First-principles data

Within GFN1-xTB (tight binding), CoNiSi4 (space group P4/mmm) (-4.5% biaxial strain in the (001) plane) is found to have a lowest ω$_{opt}$(Γ) (< 0 if imaginary) of 87.54 cm⁻¹.
Within GFN1-xTB (tight binding), In$_2$GaAl$_3$P$_6$ (space group Cm) is found to have a lowest ω$_{opt}$(Γ) (< 0 if imaginary) of 48.05 cm⁻¹.
Te-I (+2.4% uniaxial deformation along [0001]) was studied in PBE+D3(BJ), where its lowest ω$_{opt}$(Γ) (< 0 if imaginary) equals 78.43 cm⁻¹.
WO3 (space group Pm-3m) (-2% biaxial strain in the (110) plane) was studied in PET-OMAD-S (machine-learned potential), where its lowest ω$_{opt}$(Γ) (< 0 if imaginary) equals -223.6 cm⁻¹.
Within PET-MAD-S 1.6 (machine-learned potential), PbHgF3 (space group R3c) is found to have a lowest ω$_{opt}$(Γ) (< 0 if imaginary) of -147.7 cm⁻¹.
Within PET-OMAD-S (machine-learned potential), a sheet of Al2SeS is found to have a lowest ω$_{opt}$(Γ) (< 0 if imaginary) of 62.56 cm⁻¹.
β-InSe (space group P6$_3$/mmc) (under an applied pressure of 1 GPa) was studied in MACE-MPA-0+D3(BJ) (machine-learned potential), where its lowest ω$_{opt}$(Γ) (< 0 if imaginary) equals 18.84 cm⁻¹.
orthorhombic tridymite (SiO2) (space group C2221) (-2.4% uniaxial strain along [100]) was studied in DFT (PBE), where its lowest ω$_{opt}$(Γ) (< 0 if imaginary) equals 56.79 cm⁻¹, its average high-frequency dielectric constant equals 2.227 and its direction-averaged n(0) equals 1.492. Experiment gives unstrained SiO2 (α-quartz, P3121) an electronic permittivity of 2.4 and a refractive index of 1.5442 (at 589.2 nm).
CaCd$_2$P$_2$ (space group P$\bar{3}$m1) (+1.6% uniaxial deformation along [11$\bar{2}$0]) was studied in DFT (PBEsol), where its lowest ω$_{opt}$(Γ) (< 0 if imaginary) equals 74.80 cm⁻¹.
cubic BaMoO$_3$ (under an applied pressure of 2 GPa) was studied in DFT (PBE), where its lowest ω$_{opt}$(Γ) (< 0 if imaginary) equals 142.2 cm⁻¹.
Within DFT (PBEsol), LaAgOSe (space group P3m1) is found to have a lowest ω$_{opt}$(Γ) (< 0 if imaginary) of 45.44 cm⁻¹.
Within rVV10, AgNO$_2$ (space group Imm2) (+1.2% uniaxial deformation along [100]) is found to have a lowest ω$_{opt}$(Γ) (< 0 if imaginary) of 49.60 cm⁻¹.
TaNbC$_2$ (space group P$\bar{6}$m2) was studied in DFT (r2SCAN), where its lowest ω$_{opt}$(Γ) (< 0 if imaginary) equals 204.3 cm⁻¹.
SiGe$_7$ (space group Pmm2) (+0.75% shear deformation between [100] and [010]) was studied in Tersoff (force field), where its lowest ω$_{opt}$(Γ) (< 0 if imaginary) equals 109.7 cm⁻¹.
Within DFT (r2SCAN), HfZrTi$_2$O$_8$ (space group Cm) is found to have a lowest ω$_{opt}$(Γ) (< 0 if imaginary) of 98.28 cm⁻¹, an average high-frequency dielectric constant of 4.499 and a direction-averaged n(0) of 2.121.
Within DFT (r2SCAN), C (space group Fd$\bar{3}$m) (-1.5% uniaxial deformation along [110], cell otherwise fixed) is found to have a lowest ω$_{opt}$(Γ) (< 0 if imaginary) of 1324 cm⁻¹, an average high-frequency dielectric constant of 5.758 and a direction-averaged n(0) of 2.400. When unstrained C (Fd-3m) is measured, the electronic permittivity is 5.7. When unstrained C (diamond, Fd-3m) is measured, the refractive index is 2.419 (visible).
L12 Pt3Fe (space group Pm-3m) was studied in EAM (force field) (remark: not the ground state), where its lowest ω$_{opt}$(Γ) (< 0 if imaginary) equals 105.3 cm⁻¹.
TiSiC$_2$ (space group P6$_3$mc) (using the HfSiC$_2$ cell parameters) was studied in DFT (PBEsol), where its lowest ω$_{opt}$(Γ) (< 0 if imaginary) equals 94.05 cm⁻¹.
Within DFT (PBEsol), Fe$_4$Co$_3$Pt (space group Im$\bar{3}$m) is found to have a lowest ω$_{opt}$(Γ) (< 0 if imaginary) of -44.12 cm⁻¹.
Within DFT-LDA, SnSe (space group P4/nmm) is found to have a lowest ω$_{opt}$(Γ) (< 0 if imaginary) of 53.68 cm⁻¹.
InAl$_2$Sb$_3$ (space group P3m1) (+1% uniaxial deformation along [0001], cell otherwise fixed) was studied in DFT (PBEsol), where its lowest ω$_{opt}$(Γ) (< 0 if imaginary) equals 36.49 cm⁻¹.
Within PBE+D3(BJ), HfZrSe$_4$ (space group P$\bar{3}$m1) (under biaxial strain of +1.5% in the (0001) plane) is found to have a lowest ω$_{opt}$(Γ) (< 0 if imaginary) of 26.15 cm⁻¹.
Within DFT-LDA, a freestanding sheet of WSeTe is found to have a lowest ω$_{opt}$(Γ) (< 0 if imaginary) of 137.0 cm⁻¹.
Within CHGNet 0.3.0 (machine-learned potential), K$_2$La$_2$Hf$_3$O$_{10}$ (space group I4/mmm) is found to have a lowest ω$_{opt}$(Γ) (< 0 if imaginary) of -94.24 cm⁻¹.
HfVN$_2$ (space group P$\bar{6}$m2) (under biaxial strain of +2.4% in the (0001) plane) was studied in DFT (PBEsol), where its lowest ω$_{opt}$(Γ) (< 0 if imaginary) equals 142.1 cm⁻¹.
HfMoSi$_2$ (space group Pmm2) was studied in DFT-LDA, where its lowest ω$_{opt}$(Γ) (< 0 if imaginary) equals 145.4 cm⁻¹.
Within MACE-MPA-0 (machine-learned potential), ScAlO3 (space group I4/mcm) is found to have a lowest ω$_{opt}$(Γ) (< 0 if imaginary) of -293.9 cm⁻¹.
Within PET-OMat-S+D3(BJ) (machine-learned potential), Cd$_5$S$_3$SeTe (space group Imm2) is found to have a lowest ω$_{opt}$(Γ) (< 0 if imaginary) of 25.64 cm⁻¹.
MoSTe (space group R3m) (under an applied pressure of 1 GPa) was studied in DFT-LDA, where its lowest ω$_{opt}$(Γ) (< 0 if imaginary) equals 165.2 cm⁻¹.
Within DFT-LDA, Ge$_2$Ga$_2$O$_5$ (space group P$\bar{3}$m1) is found to have a lowest ω$_{opt}$(Γ) (< 0 if imaginary) of -164.2 cm⁻¹.
LaBiRu$_2$O$_6$ (space group P4/mmm) was studied in PET-OMat-S (machine-learned potential), where its lowest ω$_{opt}$(Γ) (< 0 if imaginary) equals -267.9 cm⁻¹.
SnWO$_5$ (space group I4mm) was studied in PET-OMAD-S (machine-learned potential), where its lowest ω$_{opt}$(Γ) (< 0 if imaginary) equals -151.8 cm⁻¹.